Calculated properties

VSn₄Cd₃Ag₈Se₁₂S₄ [Cm, monoclinic] by r2SCAN+rVV10 -> volume 26.3 Å³/atom
α-MnMoO4-type chromium vanadate (110) surface by r2SCAN+U+rVV10 -> surface energy 0.83 J/m2
Pb3SiO8 [P3221] by r²SCAN -> net moment 0.00 μB/atom
Cu₂GeTeS₂ (001) surface [Cmc2₁, orthorhombic] by r²SCAN (remark: may be polar) -> surface energy 0.37 J/m2
zircon scandium vanadate by an optimally tuned hybrid -> calculated band gap 4.58 eV; vs experimental value: optical gap 3.49 eV (77 K, lowest band of the luminescence excitation spectrum)
NaSmCoWO6 [P21] by HSE06 (remark: 4f levels left out) -> calculated band gap 3.41 eV
InZnAsSe [R3m, rhombohedral] by r²SCAN -> energy of formation -0.57 eV/atom
InHgCuTe₃ [I-42d, tetragonal] by r²SCAN -> bulk modulus 46 GPa
Ni₉Hf₂Mg [P4/mmm, tetragonal] by r²SCAN -> volume 12.3 Å³/atom
MgCd2ZnO4 [Imma] by derived from a search for surface states (r2SCAN+rVV10) (remark: may differ on a face or cut of like energy) -> share of the crystal's semilocal gap that the face keeps 93 %
RhBe₇Cd₁₆O₂₄ [P1, triclinic] by r²SCAN -> volume 12.4 Å³/atom
SnB2O3F2 [P31m] by r²SCAN -> net moment 0.00 μB/atom